{"compound": "SnTiSr2O6", "space_group": "I4/m", "method": "PBEsol", "V/N [A^3/atom]": 12.5}
{"compound": "VTiSi4", "space_group": "Amm2", "method": "revPBE", "V/N [A^3/atom]": 13.9}
{"compound": "ordered Sc0.75Al0.25N", "space_group": "Pm-3m", "method": "RPBE", "V/N [A^3/atom]": 11.1}
{"compound": "LiBO2", "space_group": "P21/c", "measured": "volume 9.26 Å³/atom (diffraction)", "method": "r2SCAN", "V/N [A^3/atom]": 9.2}
{"compound": "ordered Sn0.375Si0.625", "space_group": "Pm", "method": "MACE-MPA-0 (machine-learned potential)", "V/N [A^3/atom]": 25.5}
{"compound": "ordered Cs0.5K0.5Br", "space_group": "R-3m", "method": "PBE", "V/N [A^3/atom]": 43.8}
{"compound": "GaLi4Ni5", "space_group": "P4/m", "method": "PBE", "V/N [A^3/atom]": 11.4}
{"compound": "AuPTeI", "space_group": "Pmc21", "method": "PBE", "V/N [A^3/atom]": 29.7}
{"compound": "HfSnGeSiO8", "space_group": "P2", "method": "PBE", "V/N [A^3/atom]": 10.5}
{"compound": "NiTc3", "space_group": "Pm-3m", "method": "PBEsol", "V/N [A^3/atom]": 13.0}
{"compound": "AlB3P4", "space_group": "P-43m", "method": "PBE", "V/N [A^3/atom]": 13.9}
{"compound": "theta-Al2O3", "measured": "volume 9.37 Å³/atom (diffraction)", "method": "PBEsol", "V/N [A^3/atom]": 9.4}